Relaxed structures from a DFT study of 3C-SiC (F-43m) with Zn on 6.25% of the Si sites (3.0×10²¹ cm⁻³); periodic array of neutral dopants, at the undoped r2SCAN lattice

They can include metastable forms, forms that only their symmetry keeps from distorting, and reference structures, such as a clean host or a free molecule. Many lattices were held, and may come from another functional.

A doped cell (ZnSi15C16, net moment 2 μB), relaxed in r2SCAN on the undoped crystal's lattice:
{"group": "I-43m", "cell": {"a": 8.713}, "sites": [["C", "8c", 0.135, 0.135, 0.135], ["C", "24g", 0.124, 0.124, 0.6251], ["Si", "6b", 0, 0, 0.5], ["Si", "24g", 0.0002, 0.2507, 0.7493], ["Zn", "2a", 0, 0, 0]]}
